First-principles data

Formula	Symmetry	Case	Theory	V/N [Å3/atom]	lab value
Li2NbO6Sb	R3, no. 146	-	SevenNet-0 (machine-learned potential)	11.8	-
Sb	P6_3/mmc, no. 194	-	PET-OMat-S (machine-learned potential)	30.6	volume 25.11 Å³/atom (diffraction)
HfZrTi2O8	P2	+0.5% uniaxial strain along [010]	PET-OMat-S (machine-learned potential)	11.6	-
TiV4Si3	I4/mcm	-3% biaxial strain in the (001) plane	DFT (r2SCAN)	12.7	-
ordered Mg0.5Cd0.5Se	R3m, no. 160	under biaxial strain of -1% in the (10-10) plane	DFT-PBE	28.0	-
BiHf2LiO6	C2/m, no. 12	under biaxial strain of -0.8% in the (001) plane	DFT-PBE	15.3	-
AgCoFePb	F-43m, no. 216	-	DFT-PBE	16.7	-
HfN4Nb2Zr	Pmm2, no. 25	under biaxial strain of +1% in the (001) plane	DFT-PBEsol	11.1	-
Pb2AlNbO6	P4/mmm	+3% uniaxial strain along [110]	PET-MAD-S 1.6 (machine-learned potential)	12.4	-
wurtzite CGe	-	under 4.5 GPa	WC	11.8	-
NbNi9Al2	P4/mmm	-1.5% uniaxial strain along [100]	PET-MAD-S 1.6 (machine-learned potential)	11.3	-
Co7Ge6Zr4	Im-3m, no. 229	-	DFT-PBE	14.4	-
K2CaC2O6	R-3m	-1% biaxial strain in the (0001) plane	SCAN	13.5	unstrained K2CaC2O6 (R-3m): volume 13.83 Å³/atom (diffraction)
CuInSn	I4mm, no. 107	-	rev-vdW-DF2	21.1	-
Pb3SeTe3Zn	R3m, no. 160	-	PET-MAD-S 1.6 (machine-learned potential)	39.5	-
Ba2InSe5Y	Cmc2_1, no. 36	under biaxial strain of +0.5% in the (001) plane	DFT (r2SCAN)	30.5	unstrained Ba2InSe5Y (Cmc21): volume 29.37 Å³/atom (153 K, diffraction)
NiPdZn2	P4/mmm, no. 123	-1.6% strain applied along the [110] axis	PET-OMat-S (machine-learned potential)	13.3	-
gamma′-Co3Nb	-	-	DFT-PBEsol	11.5	-
OS3Zn4	P3m1, no. 156	under biaxial strain of +2% in the (0001) plane	PBE+D3(BJ)	18.3	-
AlGaInP3	Cm, no. 8	under biaxial strain of -0.75% in the (100) plane	DFT-PBE	22.3	-
ordered Ge0.5Si0.5O2	Cmmm, no. 65	+1.2% strain applied along the [100] axis	SevenNet-l3i5 (machine-learned potential)	8.9	-
O4TiV	I4_1md, no. 109	under biaxial strain of +2.25% in the (001) plane	DFT-PBEsol	10.3	-
high quartz (O2Si)	-	under biaxial strain of -2% in the (0001) plane	Tersoff (force field)	14.1	unstrained O2Si (P6222): volume 13.23 Å³/atom (diffraction)
AuIn3	P6_3/mmc, no. 194	-	PBE+D3(BJ)	24.0	-
CdMnSe2	R-3m, no. 166	under biaxial strain of +1.2% in the (0001) plane	DFT-PBEsol	20.9	-
O4SiTi	F-43m, no. 216	-	PBE+U	21.0	-
C5Ta4Zr	R-3m, no. 166	+0.8% strain applied along the [0001] axis	DFT-PBEsol	11.3	-
Hf2S3Se	P3m1	-	PBE+D3(BJ)	22.2	-
Co5Ge3Ni2Si	P-6m2, no. 187	under 9 GPa	DFT-PBEsol	11.1	-
NbO4Sc	P-4m2, no. 115	under 12 GPa	DFT-PBEsol	9.8	-
O6Pb2RuZr	R3m, no. 160	under 8 GPa	DFT-PBEsol	12.6	-
BaHfLa2O6	P4/mmm, no. 123	-	PET-OMat-S (machine-learned potential)	18.0	-